DFT results

We ran DFT (r2SCAN) on Sr2CdBiSb in Cmc21 and found that its volume is 34.8 Å³ per atom.
We ran r2SCAN+SOC on Zn2LaS3 in P-3m1 and found that its volume is 19.3 Å³ per atom.
We ran DFT (PBEsol) on WSe2O in P4/mmm and found that its volume is 22.8 Å³ per atom.
We ran DFT (r2SCAN) on Al4N2PAs in P-42m and found that its volume is 15.2 Å³ per atom.
Measurements on GeHfO4 (I41/a) find a volume of 10.34 Å³/atom (diffraction). When GeHfO4 in Cmmm is calculated with DFT (PBEsol), the volume is 11.0 Å³ per atom.
When Pt3Rh in Pm-3m is calculated with DFT (r2SCAN), the volume is 14.9 Å³ per atom.
Experimentally, unstrained Li2O (Fm-3m) has a volume of 8.22 Å³/atom (diffraction). When alpha-lithium oxide (-0.5% strain applied along the [001] axis) is calculated with DFT (PBEsol), the volume is 8.0 Å³ per atom.
We ran r2SCAN+D3(BJ) on HfSe2Br2 in P-1 and found that its volume is 27.6 Å³ per atom.
We ran r2SCAN+rVV10 on Hf3STe5 in P3m1 and found that its volume is 29.3 Å³ per atom.
When Nb3Ti2Mo in Amm2 is calculated with r2SCAN+D3(BJ), the volume is 16.9 Å³ per atom.
We ran hybrid DFT (HSE06) on K2Mg2Si2O7 in P-31m (at 4.5 GPa) and found that its volume is 11.0 Å³ per atom.
When SrCu2Te2 in I4/mmm (+2.4% uniaxial strain along [100]) is calculated with hybrid DFT (HSE06), the volume is 25.1 Å³ per atom.